Simulation summary

With PBEsol, we obtain for Mg1 Pd5 (P-62m, #189) (with the lattice vectors of RuPd5) an electronic DOS in a window of about ±0.2 eV centered on the Fermi energy of 1.224 states/eV per atom.
With HSEsol+SOC, we obtain for Al3 Co1 Ni1 Pt1 Zr3 (P-6, #174) an electronic DOS in a window of about ±0.2 eV centered on the Fermi energy of 0.321 states/eV per atom.
Measurements on unstrained MgGeO3 (R-3) find a volume of 9.67 Å³/atom (diffraction). Calculations on MgGeO3 ilmenite (uniaxially strained by -2% along [0001]) with mBEEF (remark: doubtful: the differences between the cells may be largely numerical noise or rounding) yield a volume of 9.5 Å³ per atom.
Calculations on Al1 Na1 Se2 (C2, #5) with MACE-MPA-0 (machine-learned potential) yield a GH of 3.31 GPa, an aggregate Young's modulus Y (VRH) of 9.12 GPa, a Poisson's ratio νH in the Hill approximation of 0.377, a longitudinal wave speed cL in a polycrystal of 2.675 km s⁻¹, a transverse wave speed cT in a polycrystalline solid of 1.188 km s⁻¹ and an elastic-constant Debye temperature TD of 120.0 K.
Calculations on Ba2 Cd3 Ge4 Mg1 (C222, #21) with PBEsol yield an enthalpy of formation of -0.43 eV per atom.
Calculations on In7 P6 Sb1 (R3m, #160) with HSE06 yield a volume of 26.9 Å³ per atom.
Calculations on Co2 Sr1 Zr1 (P4/mmm, #123) with r²SCAN yield an enthalpy of formation of 0.13 eV per atom.
With PBEsol, we obtain for Cu6 Mo1 Zn1 (P4/mmm, #123) (remark: without LO-TO splitting) an ω_max(Γ) of 251 cm⁻¹.
Calculations on Ga2 Hg1 S2 Se2 (C2, #5) with PBEsol yield an electron band mass of 0.14 m_e.
Calculations on HgMg3Se4 (P-43m) with optB86b-vdW yield a bulk elastic modulus of 47 GPa.
With vdW-DF3-opt1, we obtain for Au6 Sc1 Zr1 (P4/mmm, #123) an electronic DOS in a window of about ±0.2 eV centered on the Fermi energy of 0.891 states/eV per atom.
Calculations on Cd1 S1 Te3 Zn3 (Cm, #8) with PBEsol+D3 yield an enthalpy of formation of -0.35 eV per atom.
Calculations on C2 Nb1 V2 (C2/c, #15) with r²SCAN yield an electronic DOS in a window of about ±0.2 eV centered on the Fermi energy of 0.518 states/eV per atom.
Experiment gives F2 O1 Se1 (Pca21) at ambient pressure a volume of 16.44 Å³/atom (diffraction). With optB88-vdW, we obtain for F2 O1 Se1 (P1, #1) (external pressure of 1 GPa) a volume of 15.3 Å³ per atom.
Calculations on B2 C1 Cu1 Ni1 Y1 (I-4m2, #119) with r²SCAN yield a phonon-limited basal-plane resistivity at 300 K of 28.00 μΩ-cm, a ρc (phonon-limited, 300 K) of 40.61 μΩ-cm, an EPC constant λ of 0.772 and an electron mean free path λ (300 K) of 4.162 nm.
Calculations on Al2 Ga2 N3 P1 (Cmm2, #35) with PBEsol yield a transverse wave speed cT in a polycrystalline solid of 4.411 km s⁻¹ and an elastic-constant Debye temperature TD of 622.0 K.